DFT results

GeSiTi2 (Pmmm) by GGA-PBEsol → cell parameter a 3.628 Å, cell length b 3.769 Å, c 4.346 Å, calculated density 5.490 g/cm³, mean nearest-neighbor separation 2.615 Å, smallest first-neighbour distance of titanium 2.615 Å
Ge2HfTi (Pmma), +1.5% biaxial strain in the (001) plane by GGA-PBE → cell parameter a 7.730 Å, cell length b 3.891 Å, c 4.746 Å, calculated density 8.645 g/cm³, mean nearest-neighbor separation 2.743 Å, smallest first-neighbour distance of hafnium 2.743 Å
tantalum pentoxide (Ta2O5) (Pmmn), +2% biaxial strain in the (100) plane by GGA-PBE → cell parameter a 3.812 Å, cell length b 13.39 Å, c 3.983 Å, calculated density 7.218 g/cm³, mean nearest-neighbor separation 1.905 Å, smallest first-neighbour distance of oxygen 1.853 Å [experiment: unstrained Ta2O5 (phase not stated): density = 8.2 g/cm³ (printed as specific gravity)]
BaBiNa (P-62m), +2.25% biaxial strain in the (0001) plane by GGA-PBEsol → cell parameter a 8.752 Å, c 5.032 Å, calculated density 5.511 g/cm³, mean nearest-neighbor separation 3.424 Å, smallest first-neighbour distance of bismuth 3.288 Å, distance from Bi to its farthest first-shell neighbor 3.643 Å [experiment: unstrained BaBiNa (P-62m): a = 8.591, c = 5.091 Å (diffraction)]
O9Pb3SnTi2 (Pm), +0.75% biaxial strain in the (001) plane by r²SCAN → cell parameter a 5.784 Å, cell length b 4.003 Å, c 8.896 Å, calculated density 8.217 g/cm³, mean nearest-neighbor separation 2.033 Å, smallest first-neighbour distance of titanium 1.782 Å
Cu6TaW (P-6m2) by GGA-PBEsol → cell parameter a 5.347 Å, c 4.140 Å, calculated density 12.09 g/cm³, mean nearest-neighbor separation 2.571 Å
Mg3O8Zn5 (P3m1) by GGA-PBEsol → cell parameter a 3.256 Å, c 20.67 Å, calculated density 4.617 g/cm³, mean nearest-neighbor separation 1.973 Å, smallest first-neighbour distance of zinc 1.975 Å, distance from Zn to its farthest first-shell neighbor 1.990 Å
magnesium tin nitride (MgSnN2) (P3m1) by GGA-PBE → cell parameter a 3.453 Å, c 5.596 Å, calculated density 4.916 g/cm³, mean nearest-neighbor separation 2.065 Å, smallest first-neighbour distance of nitrogen 2.012 Å, distance from N to its farthest first-shell neighbor 2.162 Å
scandium aluminate (ScAlO3) (C2/m), -0.8% biaxial strain in the (001) plane by GGA-PBEsol → cell parameter a 12.49 Å, cell length b 3.091 Å, c 5.867 Å, calculated density 3.590 g/cm³, mean nearest-neighbor separation 1.826 Å, smallest first-neighbour distance of scandium 2.029 Å [experiment: unstrained ScAlO3 (perovskite, Pnma): density = 4.28 g/cm³]
Al2AsSb (P-4m2) by GGA-PBE → cell parameter a 4.227 Å, c 5.972 Å, calculated density 3.901 g/cm³, mean nearest-neighbor separation 2.557 Å
NiPtSi2 (Pmn2_1) by GGA-PBEsol → cell parameter a 3.499 Å, cell length b 5.340 Å, c 5.754 Å, calculated density 9.572 g/cm³, mean nearest-neighbor separation 2.345 Å, smallest first-neighbour distance of nickel 2.348 Å
CGe5Pb2Si4 (P3m1), at 3 GPa by r²SCAN+rVV10 → cell parameter a 3.396 Å, c 24.61 Å, calculated density 6.094 g/cm³, mean nearest-neighbor separation 2.352 Å, smallest first-neighbour distance of lead 2.448 Å, distance from Pb to its farthest first-shell neighbor 3.396 Å
HfO9Sr3TiZr (Amm2), at 20 GPa by LDA → cell parameter a 3.884 Å, cell length b 5.499 Å, c 16.61 Å, calculated density 6.781 g/cm³, mean nearest-neighbor separation 2.046 Å, smallest first-neighbour distance of zirconium 1.960 Å
CdSe2Te2Zn3 (Pm), at 1.5 GPa by r²SCAN → cell parameter a 5.911 Å, cell length b 4.187 Å, c 8.482 Å, calculated density 5.709 g/cm³, mean nearest-neighbor separation 2.514 Å, smallest first-neighbour distance of zinc 2.445 Å
Mn2O7Rb2Sb2 (Imm2) by PBE+U → cell parameter a 5.950 Å, cell length b 9.879 Å, c 10.06 Å
HfWN2 (P-6m2), +3% biaxial strain in the (0001) plane by r²SCAN → cell parameter a 3.033 Å, c 5.605 Å, calculated density 14.52 g/cm³, mean nearest-neighbor separation 2.210 Å, smallest first-neighbour distance of nitrogen 2.175 Å, distance from N to its farthest first-shell neighbor 2.580 Å